Q: What does PBE give for B20 nickel monosilicide in P2₁3?
A: The mean atomic volume is 11.6 A^3/atom.
When NiSi (Pnma) is measured, the volume is 12.10 Å³/atom (diffraction).

Task: estimate the PBEsol result for LaYAu₂Bi₄ in P4mm (-1% [100] uniaxial strain).
Answer: mean atomic volume 26.0 A^3/atom

Task: estimate the PBEsol result for InPtZn in Imma (+2.4% [001] uniaxial strain).
Answer: mean atomic volume 16.9 A^3/atom

Task: estimate the PET-OMat-S (machine-learned potential) result for ZnCr₂Te₄ in Fd3̄m.
Answer: mean atomic volume 26.7 A^3/atom

Q: What does PBE give for MgAl in R-3m (-3% uniaxial strain along [1-100])?
A: The mean atomic volume is 19.4 A^3/atom.

Task: estimate the LDA result for GeSi2C2Sn in Cm (-0.75% biaxial strain in the (100) plane).
Answer: mean atomic volume 14.4 A^3/atom

Q: What does PBEsol give for TiVO₄ in P2₁/m (-3% [010] uniaxial strain)?
A: The mean atomic volume is 15.6 A^3/atom.

Q: What does PET-OMAD-S (machine-learned potential) give for ordered In₀.₂₅Al₀.₇₅As in P4̄3m (+1.5% [001] uniaxial strain)?
A: The mean atomic volume is 24.2 A^3/atom.

Q: What does PBE give for cobalt metatitanate (CoTiO₃) in R3̄?
A: The mean atomic volume is 10.4 A^3/atom.
Measurements on CoTiO3 (R-3) find a volume of 10.31 Å³/atom (diffraction).

Q: What does PBEsol give for MnFe₃ in R3̄m (-1% isotropic strain within the (112̄0) plane)?
A: The mean atomic volume is 10.7 A^3/atom.

Task: estimate the GFN1-xTB (tight binding) result for SnBi₄Te₇ in P3̄m1.
Answer: mean atomic volume 29.4 A^3/atom

Q: What does rSCAN give for KInS2 in R-3m?
A: The mean atomic volume is 23.8 A^3/atom.
Experiment gives KInS2 (C2/c) a volume of 27.91 Å³/atom (diffraction).